Simulation summary

At the r2SCAN+D3(BJ) level, S5 Se3 Sn2 Ti2 (Pm, no. 6) shows a formation enthalpy of -0.93 eV/atom. According to SevenNet-0 (machine-learned potential), Al1 O8 Si2 Ta1 (I-4m2, no. 119) has a formation enthalpy of -2.73 eV/atom. In the lab, Si (Fd-3m) shows a volume of 20.02 Å³/atom (298 K, diffraction). According to GFN1-xTB (tight binding), silicon-XII has a volume per atom of 19.9 Å3/atom. According to GGA-PBEsol, intermetallic Ag2CuSn (Pmn21, no. 31) has a formation enthalpy of 0.00 eV/atom. At the GGA-PBE level, Al2 As1 Sb1 (R3m, no. 160) shows a volume per atom of 26.8 Å3/atom. At the RPBE level, intermetallic MoCoZn2 (P4/mmm, no. 123) shows a magnetic moment per atom of 0.43 μ_B/atom. At the GGA-PBEsol level, Cd2 O4 S1 (P2/c, no. 13) shows an effective mass of electrons of 0.36 m0. In the lab, Au3In (Pmmn) shows a volume of 17.98 Å³/atom (diffraction). According to PET-MAD-S 1.6 (machine-learned potential), intermetallic Au3In (P-3m1, no. 164) (remark: doubtful: it relaxed to a cell whose proportions differ from the given one's by over 8%) has a volume per atom of 19.5 Å3/atom. At the r²SCAN level, Mn6GaSn (P-6m2) (+1.6% uniaxial strain along [0001]) shows a magnetic moment per atom of 1.60 μ_B/atom. According to GGA-PBE, wolframite-type scandium tantalate (P2/c, no. 13) has a formation enthalpy of -3.20 eV/atom. According to LDA (VWN), intermetallic AuGa3 (P63/mmc, no. 194) (remark: doubtful) has a density of states within about 0.2 eV of the Fermi energy of 0.333 states/eV per atom. According to rVV10, TaMo3C4 (Pm-3m) has a ν_VRH of 0.277, a longitudinal wave velocity of the polycrystalline aggregate of 7.336 km/s, an isotropic aggregate V_S of 4.077 km/s and a Debye temperature (elastic) of 611.0 K. According to GGA-PBE, BiSbS3 (Cc) has a mean first-shell distance ⟨R⟩ for the S site of 2.754 Å. According to GGA-PBEsol, FeSi-type ruthenium monosilicide (remark: without LO-TO splitting) has a top zone-centre optical mode of 447 cm⁻¹. At the LDA level, TaTi3Si4 (Pmmm) shows a density of states within about 0.2 eV of the Fermi energy of 0.564 states/eV per atom. According to GGA-PBEsol, N8 Si5 Zr1 (Pm, no. 6) has an average nearest-neighbor distance at the 4-coordinate Zr site of 1.988 Å. At the SevenNet-0 (machine-learned potential) level, C1 N2 Ti4 (I4/mmm, no. 139) shows a second-order elastic constant C44 of 130.0 GPa. According to PW91, Rb2NiF6 (Fm-3m) has an effective mass of electrons of 3.85 m0. According to LDA, yttrium scandium nitride (YScN2) (P4/mmm, no. 123) has a volume per atom of 12.5 Å3/atom. According to LDA, 2H-tungsten disulfide (P63/mmc, no. 194) has an effective mass of electrons of 0.56 m0. At the PBE+D3 level, pyrochlore Bi2Sn2O7 (Fd-3m) shows a hole eff. mass (directional harmonic avg.) of 3.374 m0. At the GGA-PBEsol level, β-Si3N4 (P63/m) (+2% uniaxial strain along [0001]) shows a mean lateral strain ε_lat of -0.378 %. When ZnS (F-43m) is measured, the shear modulus is 33 GPa (cubic, polycrystal, 293 K) and the Young's modulus is 74.5 GPa (Cleartran grade). According to GGA-PBEsol, zinc-blende ZnS has a Voigt–Reuss–Hill shear modulus of 34.95 GPa, a polycrystalline Young's modulus (Hill) of 91.37 GPa and a relative energy E_rel (reference: R3m structure) of -1.96 meV/atom. According to SevenNet-0+D3(BJ) (machine-learned potential), Ga2 In2 Se3 Te1 (P3m1, no. 156) (under +0.75% shear between [1-100] and [0001]) has an elastic strain energy of 0.033 meV/atom and a shear stress of 0.048 GPa.